Simulation summary

crystal & space group & case & theory & theoretical band gap [eV] & experimental value \\
\hline
BaScAgTe2Se & #63 & - & hybrid DFT (HSE06) & 1.29 & - \\
Au2CdZn & P4/mmm & - & hybrid DFT (HSE06) & 0.00 & - \\
Cs2AgGaCl6 & Fm-3m & - & evGW0@r2SCAN & 3.25 & - \\
Rb2KTcO4 & #82 & under an applied pressure of 5 GPa & DFT (LDA) & 0.95 & - \\
ordered In0.25Al0.75Bi & #8 & - & hybrid DFT (HSE06) & 0.00 & - \\
VRh3 & #166 & - & hybrid DFT (HSE06) & 0.00 & - \\
TaZrMo2P4 & #25 & at the lattice parameters of TaNbMo2P4 & r2SCAN+SOC & 0.00 & - \\
Zr4CdGa & #97 & uniaxial [110] strain of +1% & hybrid DFT (HSE06) & 0.00 & - \\
AlScGa & P63/mmc & - & hybrid DFT (HSE06) & 0.00 & - \\
LaCoAl5 & #123 & - & DFT-PBEsol & 0.00 & - \\
RbScS2 & #164 & - & LDA+SOC & 1.61 & - \\
MgCd3Se4 & R3m & on the lattice of MgCd3S4 & hybrid DFT (HSE06) & 2.15 & - \\
Ag2HgGeS2Te2 & #5 & uniaxial [010] strain of -3% & hybrid DFT (HSE06) & 0.74 & - \\
HgZn4SSe4 & R3m & +0.5% biaxial strain in the (10-10) plane & hybrid DFT (HSE06) & 1.14 & - \\
PdNiAuIn & #47 & -3% (001) biaxial strain & hybrid DFT (HSE06) & 0.00 & - \\
Hf2Ti2CN3 & #164 & - & optB86b-vdW & 0.00 & - \\
FeC2N2S2 & #2 & - & GW (G₀W₀@r2SCAN) & 1.19 & FeC2N2S2 (C2/m): band gap = 3.2 eV (powder, diffuse reflectance) \\
PtPdAgIn & #47 & - & r2SCAN+SOC & 0.00 & - \\
ordered Sn0.125Ge0.125Si0.75 & #111 & +2.4% biaxial strain in (001), no Poisson relaxation & hybrid DFT (HSE06) & 0.79 & - \\
HfIrAu2 & #123 & - & hybrid DFT (HSE06) & 0.00 & - \\
Rh3P2 & #115 & - & BEEF-vdW & 0.00 & - \\
GaVO4 & #141 & at the lattice parameters of ScVO4 & evGW@r2SCAN & 4.64 & - \\
Li2SrSnTeSe3 & #8 & - & r2SCAN+D3(BJ)-ATM & 1.67 & - \\
BaCaZn2Si2 & #164 & at the lattice parameters of BaCaZn2Ge2 & hybrid DFT (HSE06) & 0.00 & - \\
Zn2SnSiAs3P & #1 & - & BEEF-vdW & 0.53 & - \\
MgZnO2 & P-4m2 & +2% uniaxial strain along [001] & DFT (r2SCAN) & 2.48 & Mg0.5Zn0.5O (alloy): band gap = 4.5 eV (film, metastable solid solution) \\
Mg2HgZn5Se8 & #156 & +3% [11-20] uniaxial strain, lateral dimensions fixed & GLLB-SC & 1.29 & - \\
β-GaS & P63/mmc & +2.25% uniaxial strain along [0001] & DD-r2SCANH & 2.95 & unstrained GaS (P63/mmc): band gap = 2.4 eV (approximate) \\
Cd2Br5Cl & C2 & - & evGW0@r2SCAN & 5.18 & - \\
WMo2S2Se4 & #8 & +2.4% [010] uniaxial strain, lateral dimensions fixed & r2SCAN+D3(BJ) & 0.93 & - \\
Mg2CuGaS4 & I-42m & - & hybrid DFT (HSE06) & 2.99 & - \\
MgAl2Se4 & #121 & +3% (001) biaxial strain & DFT (r2SCAN) & 2.53 & - \\